formula, symmetry, system, theory, result, measured
Sb₂Zr, "Fddd, #70", -1.5% biaxial strain in the (100) plane, PBE, maximum first-shell bond length around antimony 3.251 Å; relative change in the (100) interplanar spacing 1.220 %, -
GaNi₂Ru, "Fm3̄m, #225", -, vdW-DF, ΔHf 0.0 eV atom⁻¹, -
MnP-type PdGe, Pnma, -, PBE, volume 17 Å3/atom, volume = 15.75 Å³/atom (diffraction)
GeO₄Si, "Cmmm, #65", +0.75% biaxial strain in the (001) plane, PET-OMat-S (machine-learned potential), E_strain 1.129 meV per atom; average in-plane stress (σxx + σyy)/2 (tensile > 0) 2.670 GPa, -
Ce2BiO2, I4/mmm, -, SevenNet-0 (machine-learned potential), volume 21 Å3/atom, volume = 22.35 Å³/atom (diffraction)
AlAs₄GaIn₂, "P3m1, #156", -, GFN1-xTB (tight binding), volume 25 Å3/atom, -
Ni5Ga3Ge2, Cmcm, -, PBE, net spin moment 0.0 Bohr magnetons per atom, -
CuAu-ordered AsGa₂P, -, on the lattice of Al2PAs, HSE06, calculated electronic band gap 1.5 eV, "unstrained AsGa2P (alloy, F-43m): band gap = 2.0 eV (300 K)"
layered Li₂MnO₃, "C2/m, #12", -1.6% uniaxial strain along [010], LDA, unit-cell parameter a 4.849 Å; lattice parameter b 8.222 Å; unit-cell parameter c 4.922 Å; mass density 4.194 g/cm³; mean nearest-neighbour (NN) spacing 1.909 Å; shortest O–neighbor distance in the first coordination shell 1.869 Å, "Li2MnO3 (C2/m): a = 4.917, b = 8.507, c = 5.012 Å (6 K, neutron powder diffraction, on the paper's own axes); unstrained Li2MnO3 (monoclinic, C2/m): density = 3.9 g/cm³"
Ge3Sn, P-4m2, -, PBE, average DOS within approximately ±0.2 eV of the Fermi level 0.064 states/eV per atom, -
C₂TaV, "P4/mmm, #123", on the lattice of TaVN2, PBEsol, average DOS within approximately ±0.2 eV of the Fermi level 0.468 states/eV per atom; average band velocity magnitude at EF 5.518 10⁵ m/s, -
C₄GeSi₅, "I4̄, #82", +1% biaxial strain in the (001) plane, PBE, volume 12 Å3/atom, -